Calculated properties

Al7PAs6 (R3m, rhombohedral), ε = +2.4% along [0001], all other strain components zero
functional: PBE
⟨d_NN⟩: 2.474 Å
min. As–1NN distance: 2.485 Å
distance from arsenic to the furthest atom in its first coordination sphere: 2.519 Å

chromium trisulfide (Ama2, orthorhombic)
functional: LDA
calculated bandgap: 0.00 eV

Ga4AlAsPSb3 (Cm, monoclinic), uniaxial strain ∥ [001]: -1.5%
functional: PBE+D4
calculated bandgap: 0.29 eV

fluorite calcium fluoride
functional: PET-OMat-S+D3(BJ) (machine-learned potential)
cell volume per atom: 13.7 A^3/atom
experiment: volume 13.59 Å³/atom (diffraction)

Si2N2O (Cmc21)
functional: PBE0@PBE
calculated minimum vertical band gap: 7.150 eV

nickel phosphorus trisulfide (C2/m, monoclinic), +0.5% isotropic strain within the (001) plane
functional: PBE+D3(BJ)
unit-cell parameter a: 5.777 Å
unit-cell parameter b: 10.01 Å
length of lattice vector c: 6.436 Å
theoretical density: 3.471 g/cm^3
⟨d_NN⟩: 2.116 Å
min. Ni–1NN distance: 2.411 Å
experiment: NiPS3 (monoclinic layered, C2/m): a = 5.816, b = 10.074, c = 6.621 Å (single crystal, 293 K, single-crystal XRD, on the paper's own axes)

Sc2YN3 (P-3m1)
functional: LDA
DOS within ~0.2 eV of E_F: 0.034 states/eV per atom

Ir4SiGe3 (Pm, monoclinic)
functional: WC
calculated bandgap: 0.00 eV

GaAlSe3 (Imma, orthorhombic), using the GaAlS3 cell parameters
functional: PBEsol
DOS within ~0.2 eV of E_F: 0.157 states/eV per atom

MgCdS2 (P3m1, trigonal), using the MgCdSe2 cell parameters
functional: HSE06@PBE
calculated minimum vertical band gap: 2.390 eV

WMoSi4 (Cmmm, orthorhombic), +3% biaxial strain in (100), no Poisson relaxation
functional: LDA
remark: doubtful
DOS within ~0.2 eV of E_F: 0.104 states/eV per atom

AlPt3 (Pm-3m)
functional: MACE-MPA-0 (machine-learned potential)
polycrystalline P-wave velocity: 4.551 km/s
polycrystalline shear wave velocity: 2.265 km/s
Θ_D (elastic): 306.2 K

K2HCl (P4/mbm)
functional: HSE06@PBE
calculated minimum vertical band gap: 4.902 eV

Sr2HfTiO6 (I4/m, tetragonal), +2.4% isotropic strain within the (110) plane
functional: PET-MAD-S 1.6 (machine-learned potential)
strain-induced change in total energy: 16.38 meV atom⁻¹
average in-plane stress (tensile positive): 8.201 GPa

InAlO3 (Pm-3m, cubic), using the YAlO3 cell parameters
functional: PBE
DOS within ~0.2 eV of E_F: 0.266 states/eV per atom
Voigt–Reuss–Hill shear modulus: 81.67 GPa
Young's modulus (Voigt–Reuss–Hill average): 212.8 GPa
elastic stiffness constant C11: 265.8 GPa
elastic stiffness constant C12: 136.4 GPa
elastic stiffness constant C44: 95.42 GPa

indium monosulfide (R3m, rhombohedral)
functional: r²SCAN+D3(BJ)
remark: without LO-TO splitting
ω_max(Γ): 296 cm-1
experiment: InS (Pnnm): highest zone-centre phonon 317.6 cm⁻¹ (single crystal, 300 K, Raman scattering)